{"formula": "trigonal MgBe3O4", "sg": "#156", "xc": "HSE06@PBE", "calculated band gap [eV]": 6.4}
{"formula": "rhombohedral Co3NiSi4", "sg": "#146", "xc": "GFN1-xTB (tight binding)", "cell volume per atom [Å3/atom]": 12}
{"formula": "β-Y2Si2O7", "sg": "#12", "case": "(100) biaxial strain, ε = -3%", "xc": "SevenNet-l3i5 (machine-learned potential)", "E_strained − E_unstrained [meV per atom]": 14.38, "average of the two in-plane principal stresses (tension taken as positive) [GPa]": -5.708}
{"formula": "Al6P5As", "sg": "P-4m2", "case": "at 2 GPa", "xc": "DFT (PBE)", "calculated band gap [eV]": 1.4}
{"formula": "monoclinic ordered Sn0.5Si0.5O2", "sg": "#5", "case": "at 4.5 GPa", "xc": "PBE0@PBE", "calculated direct gap E_g,dir [eV]": 5.317}
{"formula": "rhombohedral ScIn2AlO6", "sg": "#146", "xc": "MACE-MPA-0 (machine-learned potential)", "Hill shear modulus [GPa]": 78.35, "polycrystalline Young's modulus (Hill) [GPa]": 203.3, "elastic constant C11 [GPa]": 300.2, "elastic constant C12 [GPa]": 136.0, "elastic constant C13 [GPa]": 100.6, "elastic constant C33 [GPa]": 247.1}
{"formula": "orthorhombic Sr2OI2", "sg": "#65", "xc": "DFT (PBE)", "electron effective mass m* [mₑ]": 0.66}
{"formula": "rhombohedral Sc2GaAlO6", "sg": "#146", "case": "(0001) biaxial strain, ε = -1.5%", "xc": "DFT (PBEsol)", "remark": "doubtful", "harmonic average of the effective mass of holes over crystal directions [mₑ]": 1.711}
{"formula": "zinc-blende InSb", "sg": "F-43m", "lab value": "highest zone-centre phonon 179.6 cm⁻¹ (zincblende, 300 K, polarized micro-Raman)", "xc": "PET-MAD-S 1.6 (machine-learned potential)", "remark": "without LO-TO splitting", "highest phonon wavenumber at q = 0 (without LO–TO splitting) [cm^-1]": 176}
{"formula": "trigonal ordered W0.5Mo0.5Te2", "sg": "#164", "case": "(0001) biaxial strain, ε = +0.8%", "xc": "DFT-LDA", "electron effective mass m* [mₑ]": 0.52}
{"formula": "hexagonal TiMoSe2Te2", "sg": "#187", "case": "same cell size and shape as WMoSe2Te2", "xc": "rev-vdW-DF2", "mean nearest-neighbour (NN) spacing [angstrom]": 2.655, "avg. NN distance at the Ti site (6 neighbors) [angstrom]": 2.746}
{"formula": "tetragonal PtAu2", "sg": "#139", "xc": "DFT (PBE)", "volumetric mass density [g cm⁻³]": 19.10, "mean nearest-neighbour (NN) spacing [angstrom]": 2.867, "unit cell dimension a [angstrom]": 2.886, "lattice constant c [angstrom]": 12.29, "avg. NN distance at the Au site (12 neighbors) [angstrom]": 2.898}